DFT results

DFT-r2SCAN predicts that K2TcF6 (P-3m1) has a mean K Bader volume of 18.4 Å3, a mean Tc Bader volume of 10.4 Å3 and a mean F Bader volume of 14.3 Å3.
DFT-r2SCAN predicts that YRh2In (P4/mmm) has an interband imaginary permittivity ε″ at 0.5 eV of 55, an interband imaginary permittivity ε″ at 0.75 eV of 41, an interband imaginary permittivity ε″ at 1 eV of 32, an interband imaginary permittivity ε″ at 1.25 eV of 26, an interband imaginary permittivity ε″ at 1.5 eV of 24 and an interband imaginary permittivity ε″ at 2 eV of 14.
DFT-r2SCAN predicts that Pb2MgReO6 (Fm-3m) has a highest nuclear quadrupole resonance frequency of oxygen of 0.164 MHz.
r²SCAN+rVV10 predicts that monoclinic Au2ZrTe3 (No. 12) has a per-atom electron population of the occupied Te(5p) states of 4.4 and a centre of gravity of the occupied Te 5p states with respect to the top of the valence band of -3.17 eV.
DFT-HSE06 gives triclinic dipotassium sodium citrate (No. 2) a theoretical band gap of 6.24 eV.
r²SCAN+rVV10 predicts that orthorhombic K2RuONI5 (No. 62) has a distance to the convex hull of 59 meV per atom, a cohesive energy Ec of 3.19 eV atom⁻¹, a calculated density of 4.30 g cm⁻³ and a SOC-corrected formation energy of -0.833 eV atom⁻¹.
DFT-r2SCAN predicts that trigonal Ba3CaPa2O9 (No. 164) has a valence-band separation Ev1 − Ev2 of 0.09 eV.
r²SCAN+rVV10 gives trigonal RbPbNpCl6 (No. 163) a total magnetic moment per atom of 0.44 Bohr magnetons per atom.
DFT-r2SCAN predicts that cubic TmZn (No. 221) has an optical reflectivity R at 450 nm of 49 %, an optical reflectivity R at 550 nm of 52 %, an optical reflectivity R at 633 nm of 50 % and an optical reflectivity R at 650 nm of 51 %.
DFT-r2SCAN predicts that tetragonal BaCu4Ga4 (No. 87) has an interband imaginary permittivity ε″ at 3 eV of 13 and an interband imaginary permittivity ε″ at 5 eV of 6.0.
r²SCAN+rVV10 gives AsP (R-3m) an unscreened Drude plasma frequency ħω_p of 2.22 eV, a lowest principal unscreened plasma frequency of 1.47 eV, an αs (opaque sample) of 52 %, a visible transmittance T_vis at a film thickness of 10 nm of 19 %, a hyperbolic bandwidth of 0.00 eV and an average interband contribution to Im(ε) in the 800–2500 nm range of 16.
r²SCAN+rVV10 gives C4H12CoN2O6S2 (P21/c) a total magnetic moment per atom of 0.00 Bohr magnetons per atom.
DFT-r2SCAN predicts that tetragonal BaPr2PdO5 (No. 127) has a valence-band separation Ev1 − Ev2 of 0.00 eV.
DFT-r2SCAN predicts that monoclinic CoIr (No. 10) has a ρλ along the worst axis of 23.2 ×10⁻¹⁶ Ω m².
DFT-r2SCAN gives tetragonal La2Pt3AlSn4 (No. 115) a mean Bader charge on lanthanum atoms of 1.60 e, a mean Bader charge on platinum atoms of -1.48 e, a mean Bader charge on aluminum atoms of 1.13 e and a mean Bader charge on tin atoms of 0.03 e.
DFT-r2SCAN predicts that tetragonal Y2Mg2Ru (No. 139) has a plasma frequency ωp of 4.50 eV, an rms Fermi velocity ⟨v_F²⟩^(1/2) of 6.32 ×10⁵ m/s, a product of electrical resistivity ρ and carrier mean free path λ of 16.1 ×10⁻¹⁶ Ω m², a lowest free-carrier plasma energy of 4.15 eV, a largest principal value of ωp of 5.12 eV and a product of bulk resistivity and mean free path (ρ0λ) along the optimal axis of 11.5 ×10⁻¹⁶ Ω m².
DFT-r2SCAN gives rhombohedral Tl2CdSnO6 (No. 146) a valence-band separation Ev1 − Ev2 of 0.00 eV.
DFT-r2SCAN gives orthorhombic YMgGa4 (No. 71) an unscreened Drude plasma frequency ħω_p of 4.96 eV, a lowest principal unscreened plasma frequency of 3.84 eV, a lowest plasmon excitation energy of 13.92 eV, a −Re(ε)/Im(ε) at a wavelength of 633 nm of 0.11, an αs (opaque sample) of 36 % and a visible transmittance T_vis at a film thickness of 10 nm of 13 %.
r²SCAN+rVV10 predicts that monoclinic C2H3KN10O3 (No. 14) has a mean atomic volume of 11.2 Å^3/atom. When it is measured, the volume is 11.70 Å³/atom (170 K, diffraction).
r²SCAN + SOC gives monoclinic InSb3(PO4)6 (No. 7) a SOC-induced valence-band spin splitting of 1 meV and an energy separation of the spin-split conduction bands of 0.00 meV.
DFT-r2SCAN gives orthorhombic LaMgPtAl (No. 36) a mean Bader charge on lanthanum atoms of 1.32 e, a mean Bader charge on magnesium atoms of 1.42 e, a mean Bader charge on platinum atoms of -3.21 e and a mean Bader charge on aluminum atoms of 0.47 e.
DFT-r2SCAN predicts that monoclinic ZrAu6Ga (No. 12) has a ρλ along the worst axis of 41.8 ×10⁻¹⁶ Ω m².
r²SCAN+rVV10 gives triclinic C10H14N2O5 (No. 1) a mean C Bader volume of 7.4 Å3, a mean H Bader volume of 5.4 Å3, a mean O Bader volume of 16.1 Å3 and a mean N Bader volume of 12.2 Å3.
r²SCAN+U+rVV10 gives Cs4CoO4 (I-42m) a closest Co–O contact distance of 1.81 Å and a closest Cs–O contact distance of 2.73 Å.